Calculated properties

Within DFT (r2SCAN), KFeAs [P4/nmm] is found to have a density of states within about 0.2 eV of the Fermi level of 0.595 states/eV per atom, a spin polarisation near the Fermi level of -6.11 % and a largest spin moment on one atom of 2.062 μB.
Within DFT (r2SCAN), PdSe [P42/mmc] is found to have a density of states within about 0.2 eV of the Fermi level of 0.293 states/eV per atom and a mean Fermi velocity of 2.343 10⁵ m/s.
Within r2SCAN+D3(BJ)-ATM, Sc₄Ag₂InAl (101̄0) [R3̄m] (7.0 Å film) is found to have a density of states within about 0.2 eV of the Fermi level of 0.892 states/eV per atom.
Within DFT (PBEsol), Mg₄Rh₂SnGe (112̄0) [P6̄m2] (4.4 Å film) is found to have a density of states within about 0.2 eV of the Fermi level of 0.790 states/eV per atom.
D019 Fe3Ge [P63/mmc] was studied in WC, where its density of states within about 0.2 eV of the Fermi level equals 0.777 states/eV per atom, its spin polarisation near the Fermi level equals -21.48 % and its largest spin moment on one atom equals 2.005 μB. Experiment gives it an ordered moment of 2 μB (hexagonal kagome, Mn3Sn type, for Fe).
Within hybrid DFT (HSE06), the (11-20) surface of HfTi3As2P2 [P3m1] (5.3 Å film) is found to have a density of states within about 0.2 eV of the Fermi level of 0.344 states/eV per atom.
ScNiCu (100) [Cmcm] (3.9 Å film) was studied in DFT (PBEsol), where its density of states within about 0.2 eV of the Fermi level equals 0.689 states/eV per atom.
MnTe₂ [P3̄m1] was studied in LDA (VWN), where its density of states within about 0.2 eV of the Fermi level equals 0.662 states/eV per atom, its mean Fermi velocity equals 3.992 10⁵ m/s, its spin polarisation near the Fermi level equals 9.98 % and its largest spin moment on one atom equals 3.257 μB. Experimentally, MnTe2 (cubic, Pa-3) has an ordered moment of 5 μB (for Mn, 4.2 K).